Computed values

## SrRuCuSi2 (space group I-4m2)
PET-OMat-S (machine-learned potential) results
shear modulus (Hill average): 49.82 GPa
Young's modulus (Hill average): 123.1 GPa
elastic constant C11: 155.6 GPa
elastic constant C12: 48.85 GPa
elastic constant C13: 53.83 GPa
elastic constant C33: 93.57 GPa

## MgAgO2 (space group Cmmm)
HSE06 results
remark: doubtful: it includes the strain energy of another functional's geometry
formation energy: -1.19 eV/atom

## CuAl (space group Pm-3m)
HSE06 results
volume: 13.3 Å³/atom
measured: CuAl (C2/m): volume = 14.03 Å³/atom (diffraction)

## rhombohedral Pb3CdSe3Te (space group R3m)
optB88-vdW results
elastic Debye temperature: 168.6 K

## hexagonal NaBeP (space group P63/mmc)
r2SCAN results
mean electronic relative permittivity: 6.527
long-wavelength refractive index (mean over directions): 2.555

## BaNa2SnS2Se2 (space group C2)
r2SCAN results
transverse speed of sound in a polycrystal: 1.669 km/s
elastic Debye temperature: 182.9 K

## rhombohedral perovskite LaCuO3, +1.2% axial strain in the [0001] direction
PBEsol results
density of states within about 0.2 eV of the Fermi level: 0.274 states/eV per atom
energy relative to the unstrained cell: 0.989 meV/atom
uniaxial stress, positive in tension: 2.308 GPa

## orthorhombic AuGaSSe (space group I212121)
r2SCAN results
lowest optical phonon at the zone centre (negative if imaginary): -28.56 cm⁻¹

## monoclinic MgB2SeS3 (space group Cm), +0.75% (100) biaxial strain
HSE06 results
computed smallest direct gap: 3.165 eV
energy relative to the unstrained cell: 0.745 meV/atom
mean in-plane stress, positive in tension: 0.865 GPa

## orthorhombic Ta7Mo (space group Cmmm), ε_biax = -2.4% in the (010) plane, all other strains zero
vdW-DF2 results
density of states within about 0.2 eV of the Fermi level: 1.114 states/eV per atom

## rhombohedral InGa5AlSb7 (space group R3m)
r2SCAN results
remark: doubtful: the gap is so narrow that the bands may be inverted
electron effective mass: 0.02 m_e

## tetragonal Sn3Si7 (space group I-4m2), +1.5% axial strain in the [110] direction
GFN1-xTB (tight binding) results
volume: 25.1 Å³/atom